First-principles data

compound, symmetry, case, method, result, experiment
hexagonal MoP, -, "+2% biaxial strain in the (11-20) plane, other dimensions held", HISS, computed electronic band gap 0.00 eV, "unstrained MoP (P-6m2): band gap = 0 eV (a metal, no gap)"
CuGa2AsS2, I-4m2, -, PET-MAD-S 1.6 (machine-learned potential), "lowest zone-centre optic mode frequency (negative when imaginary) 72.61 cm⁻¹; lattice thermal conductivity at 300 K, averaged over x, y and z 8.112 W/m-K; phonon thermal conductivity perpendicular to the c-axis at 300 K 9.003 W/m-K; lattice thermal conductivity in the c direction at 300 K 6.332 W/m-K; average lattice thermal conductivity of the isotopically pure crystal at 300 K 8.165 W/m-K", -